DFT results

Cu2In2O5 (space group Pna21) by r²SCAN+U -> largest atomic moment 0.67 μB, magnetisation 0.00 T, lead of parallel spins over the best other order -1 meV per magnetic atom
Ni2NbSi (space group P63/mmc) by r2SCAN -> largest atomic moment 0.44 μB, magnetisation 0.29 T, size of the spin polarisation at Fermi level 32 %, lead of parallel spins over the best other order 7 meV per magnetic atom
MnFeSi5 (space group P21/m) by r2SCAN (remark: the magnetic order is undecided) -> largest atomic moment 1.16 μB, magnetisation 0.04 T, size of the spin polarisation at Fermi level 16 %, lead of parallel spins over the best other order -2 meV per magnetic atom
Ho2ScGe2 (space group P4/mbm) by r2SCAN (remark: 4f moments left out; the magnetic order is undecided) -> largest atomic moment 0.14 μB, magnetisation 0.05 T, size of the spin polarisation at Fermi level 4 %, lead of parallel spins over the best other order 3 meV per magnetic atom
La2V2Ge3 (space group Pm) by r2SCAN -> largest atomic moment 1.21 μB, magnetisation 0.00 T, size of the spin polarisation at Fermi level 0.00 %, lead of parallel spins over the best other order -18 meV per magnetic atom
La2RuN3 (space group Immm) by r2SCAN -> largest atomic moment 0.99 μB, magnetisation 0.00 T, size of the spin polarisation at Fermi level 0.00 %, lead of parallel spins over the best other order -85 meV per magnetic atom
SrLaMnTaO6 (space group Pc) by HSE06 -> largest atomic moment 4.24 μB, magnetisation 0.00 T, lead of parallel spins over the best other order -4 meV per magnetic atom
CrReO4 (space group C2/m) by r²SCAN+U -> largest atomic moment 2.34 μB, magnetisation 0.00 T, size of the spin polarisation at Fermi level 0.00 %, lead of parallel spins over the best other order -31 meV per magnetic atom; vs lab value: ordered moment 1.91 μB (for Cr, 2 K, neutron powder diffraction)
Mn3Co2Ge5 (space group P3m1) by r2SCAN (remark: the magnetic order is undecided) -> largest atomic moment 4.03 μB, magnetisation 0.78 T, size of the spin polarisation at Fermi level 34 %, lead of parallel spins over the best other order -21 meV per magnetic atom
CuCoCr2Te6 (space group P3m1) by r2SCAN (remark: the magnetic order is undecided) -> largest atomic moment 3.09 μB, magnetisation 0.26 T, size of the spin polarisation at Fermi level 17 %, lead of parallel spins over the best other order 0.0 meV per magnetic atom
MnSi2B2O8 (space group Pnma) by r²SCAN+U (remark: the magnetic order is undecided) -> largest atomic moment 4.37 μB, magnetisation 0.00 T, lead of parallel spins over the best other order 0.0 meV per magnetic atom
Fe7Ta3O18 (space group P312) by r2SCAN (remark: the magnetic order is undecided) -> largest atomic moment 3.90 μB, magnetisation 0.17 T, lead of parallel spins over the best other order -335.9 meV per magnetic atom
Nb6Fe7Al16 (space group Fm-3m) by r2SCAN -> largest atomic moment 2.12 μB, magnetisation 0.08 T, size of the spin polarisation at Fermi level 21 %, lead of parallel spins over the best other order -107 meV per magnetic atom
Li4MnTe3 (space group P-3m1) by HSE06+D3 -> largest atomic moment 4.43 μB, magnetisation 0.00 T, lead of parallel spins over the best other order -55 meV per magnetic atom
zinc-blende CrTe by r2SCAN -> largest atomic moment 3.74 μB, magnetisation 0.77 T, size of the spin polarisation at Fermi level 100 %, lead of parallel spins over the best other order 206 meV per magnetic atom; vs lab value: CrTe (NiAs type, P63/mmc): ordered moment 2.45 μB (for Cr); CrTe (hexagonal pyrrhotite structure, P63/mmc): saturation magnetisation 0.31 T (298 K)
YAu3O3 (space group P1) by r2SCAN -> largest atomic moment 0.16 μB, magnetisation 0.01 T, size of the spin polarisation at Fermi level 7 %, lead of parallel spins over the best other order 23 meV per magnetic atom
Sr2NbVO6 (space group I41/amd) by r2SCAN -> largest atomic moment 1.29 μB, magnetisation 0.00 T, lead of parallel spins over the best other order -83 meV per magnetic atom
Na2V6O15 (space group P21/m) by r²SCAN+U -> largest atomic moment 0.42 μB, magnetisation 0.03 T, size of the spin polarisation at Fermi level 34 %, lead of parallel spins over the best other order -6 meV per magnetic atom
Ni3Cu3Te (space group Amm2) by r2SCAN (remark: the magnetic order is undecided) -> largest atomic moment 0.53 μB, magnetisation 0.07 T, size of the spin polarisation at Fermi level 31 %, lead of parallel spins over the best other order -1 meV per magnetic atom
MgTi2Au (space group P4/nmm) by r2SCAN -> largest atomic moment 0.91 μB, magnetisation 0.00 T, size of the spin polarisation at Fermi level 0.00 %, lead of parallel spins over the best other order -41 meV per magnetic atom
CoNiPd4Si3 (space group Amm2) by r2SCAN (remark: the magnetic order is undecided) -> largest atomic moment 1.74 μB, magnetisation 0.16 T, size of the spin polarisation at Fermi level 68 %, lead of parallel spins over the best other order -12 meV per magnetic atom
CuZnNiO3 (space group P-1) by r²SCAN+U -> largest atomic moment 1.68 μB, magnetisation 0.00 T, lead of parallel spins over the best other order -16 meV per magnetic atom
FeCN3H6S2 (space group P21/c) by r²SCAN+rVV10 -> largest atomic moment 3.27 μB, magnetisation 0.00 T, lead of parallel spins over the best other order -586 meV per magnetic atom
Mn2SBr2 (space group I-4m2) by r²SCAN+rVV10 -> largest atomic moment 4.18 μB, magnetisation 0.00 T, lead of parallel spins over the best other order -133.4 meV per magnetic atom